First-principles data

crystal & symmetry & case & functional & remark & result & measured \\
\hline
Li3Ga2 & R-3m & neutral C interstitial, 35-atom cell, Ga-rich & PW91 & doubtful: it includes the strain energy of another functional's geometry & formation energy 2.80 eV & - \\
In2Al3As5 & C2 & - & PBE & doubtful: it includes the strain energy of another functional's geometry & formation energy -0.38 eV per atom & - \\
AlN & - & (10$\bar{1}$0) facet, slab thickness = 10.8 Å & PBE+D3(BJ) & doubtful: it includes the strain energy of another functional's geometry & surface energy 2.59 J/m² & - \\
trigonal InGaBi$_2$ & P3m1, trigonal & (11$\bar{2}$0) facet, slab thickness = 4.7 Å & PBE & - & calculated smallest direct gap 1.149 eV & - \\
monoclinic HfTiSi$_2$ & P2$_1$/m, monoclinic & (1 1 0) facet, slab thickness = 6.0 Å & PW91 & - & density of states within about 0.2 eV of the Fermi level 0.761 states/eV per atom & - \\
rhombohedral NaLaOSe & R3m, rhombohedral & (11$\bar{2}$0) facet, slab thickness = 12.0 Å & PBE+D3 & - & electron affinity 1.84 eV & - \\
orthorhombic TiAlSi & Fdd2, orthorhombic & - & PW91 & - & volume 15.5 Å³ per atom & - \\
α-PbO & P4/nmm & sheet, 2 layers & rev-vdW-DF2 & - & cleavage energy 0.29 J/m² & - \\
FeGa2S4 & - & Cu substituting for Fe in a sheet, 1 in 4 & PBEsol & - & work function 4.40 eV & - \\
rutile MgF$_2$ & - & (1 1 0) facet, slab thickness = 9.8 Å & PBEsol & - & electron affinity 2.90 eV & - \\
InAs & - & - & optB88-vdW & - & calculated gap between filled and empty levels 0.000 eV & - \\
monoclinic GaAl$_3$O$_6$ & Cm, monoclinic & - & HSE06@PBE & - & calculated widest gap near the Fermi level 5.434 eV; calculated gap between filled and empty levels 5.434 eV & GaAl3O6 (alloy, R-3c): band gap = 7.88 eV (film, XPS energy-loss onset) \\